DFT results

Within LDA, ZrNbMoC2 [R3m, no. 160] is found to have a volume of 12.7 Å³/atom.
Within PBEsol, hexagonal LaAuGe (lanthanum gold germanide) [P6$_3$mc, no. 186] (at 0.5 gigapascals) (remark: doubtful) is found to have a density of states within about 0.2 eV of the Fermi level of 0.174 states/eV per atom.
Within PBEsol on HSE06 bands + spin-orbit coupling, ZnTe (zinc telluride) (ε$_{biax}$ = -1.5% in the (110) plane) is found to have an electron mobility at 300 K (mean over directions) of 1473 cm²/(V s), an electron mobility at 300 K (in the strained plane, on average) of 1448 cm²/(V s), an electron mobility at 300 K (normal to the strained plane) of 1524 cm²/(V s), a hole mobility at 300 K (mean over directions) of 279.5 cm²/(V s), a hole mobility at 300 K (in the strained plane, on average) of 347.2 cm²/(V s) and a hole mobility at 300 K (normal to the strained plane) of 143.9 cm²/(V s). As measured, unstrained ZnTe (F-43m) has an electron mobility of 340 cm²/(V s) (298 K) and a hole mobility of 100 cm²/(V s) (298 K).
Within PBEsol+D3(BJ), BeCdSSe [P3m1] (-3.6% biaxial strain in the (0001) plane) is found to have an energy relative to the unstrained cell of 20.06 meV/atom and a mean in-plane stress, positive in tension of -4.633 GPa.
antifluorite potassium sulfide was studied in LDA, where its Poisson's ratio (Hill average) equals 0.304, its longitudinal speed of sound in a polycrystal equals 4.379 km/s, its transverse speed of sound in a polycrystal equals 2.323 km/s and its elastic Debye temperature equals 246.2 K.
tetragonal Ga$_2$AlN$_3$ (gallium aluminum nitride) [I$\bar{4}$m2, no. 119] (keeping the In$_2$AlN$_3$ lattice) was studied in HSE06@PBE, where its computed smallest direct gap equals 2.093 eV. When Ga2AlN3 (alloy, P63mc) is measured, the band gap is 4.09 eV (film, photoluminescence peak).
hexagonal Li-Pt compound LiPt [P$\bar{6}$m2, no. 187] was studied in PBE, where its mean Fermi velocity equals 8.696 10⁵ m/s, its Drude plasma energy (mean over directions) equals 6.880 eV, its Drude plasma energy (in the basal plane) equals 8.050 eV, its Drude plasma energy (along c) equals 3.523 eV, its resistivity times mean free path, ρλ (mean over directions) equals 9.634 10⁻¹⁶ Ω m² and its resistivity times mean free path, ρλ (in the basal plane) equals 7.232 10⁻¹⁶ Ω m².
Within Stillinger-Weber (force field), wurtzite GaN [P63mc] (-2.25% biaxial strain in the (0001) plane, other dimensions held) is found to have an energy relative to the unstrained cell of 18.41 meV/atom and a mean in-plane stress, positive in tension of -11.93 GPa.
trigonal HfTa$_3$Al$_2$C$_2$ (hafnium tantalum aluminum carbide) [P3m1, no. 156] (keeping the HfZr$_3$Al$_2$C$_2$ lattice) was studied in PBEsol, where its mean distance to the nearest neighbour equals 2.438 Å and its mean distance from the Ta site to its 3 nearest neighbours equals 2.236 Å.
anti-CdCl2-type Cs2O [R-3m] (at 4.5 GPa) was studied in LDA, where its mean electron effective mass equals 0.50 m_e.
tetragonal TaNbN (tantalum niobium nitride) [P4/nmm, no. 129] was studied in r²SCAN, where its phonon-limited resistivity at 300 K equals 23.7 μΩ cm.
Within PBEsol, zinc-blende BeS [F-43m] is found to have a Poisson's ratio (Hill average) of 0.223, a longitudinal speed of sound in a polycrystal of 8.778 km/s, a transverse speed of sound in a polycrystal of 5.241 km/s and an elastic Debye temperature of 714.0 K.
tetragonal CoMoSi$_4$ (cobalt molybdenum silicide) [P4/mmm, no. 123] was studied in PBEsol, where its formation energy equals -0.42 eV/atom.
delafossite CuLaO$_2$ [R$\bar{3}$m, no. 166] was studied in PBEsol (remark: without LO-TO splitting), where its highest zone-center phonon frequency equals 648 cm-1. Experiment gives it a highest zone-centre phonon of 652 cm⁻¹ (3-layer polytype, powder, Raman).
Within LDA, cubic Sn$_2$Ge (tin germanide) [Fm$\bar{3}$m, no. 225] is found to have a computed band gap of 0.00 eV.
Within PET-OMAD-S (machine-learned potential), YPb3 [Pm-3m] is found to have a volume of 27.8 Å³/atom. As measured, YPb3 (Pm-3m) has a volume of 28.05 Å³/atom (diffraction).
cubic Hf-Rh compound HfRh$_3$ [Pm$\bar{3}$m, no. 221] was studied in PBEsol, where its volume equals 14.7 Å³/atom. Experimentally, HfRh3 (Pm-3m) has a volume of 14.96 Å³/atom (diffraction).
AlB2-type YB2 [P6/mmm] (-2.4% biaxial strain in the (0001) plane) was studied in PBEsol, where its strain normal to the (0001) plane equals 1.228 %.
Within MS2, cubic Li$_3$Sb (lithium antimonide) [Fm$\bar{3}$m, no. 225] (ε$_{biax}$ = +1.6% in the (001) plane) is found to have a hole mass (harmonic mean over directions) of 0.321 m_e, an energy relative to the unstrained cell of 1.173 meV/atom and a mean in-plane stress, positive in tension of 0.678 GPa.
CdTe (cadmium telluride) (ε$_{biax}$ = +1% in the (001) plane) was studied in LAK, where its lowest optical phonon at the zone centre (negative if imaginary) equals 125.6 cm⁻¹.
Ti$_2$CGe MAX phase [P6$_3$/mmc, no. 194] (-0.75% [0001] uniaxial strain) was studied in MACE-MPA-0 (machine-learned potential), where its volume equals 13.3 Å³/atom.
Within r²SCAN, RbLi3I4 [Pm-3m] is found to have a mean electron effective mass of 0.34 m_e.
Within LDA, L12 In$_3$Y is found to have a volume of 23.0 Å³/atom. In the lab, it shows a volume of 24.33 Å³/atom (diffraction).
Sc2AlN3 [I4/mmm] was studied in PET-OMAD-S (machine-learned potential), where its shear modulus (Hill average) equals 166.0 GPa, its Young's modulus (Hill average) equals 393.4 GPa, its elastic constant C11 equals 433.1 GPa, its elastic constant C12 equals 61.98 GPa, its elastic constant C13 equals 121.1 GPa and its elastic constant C33 equals 396.9 GPa.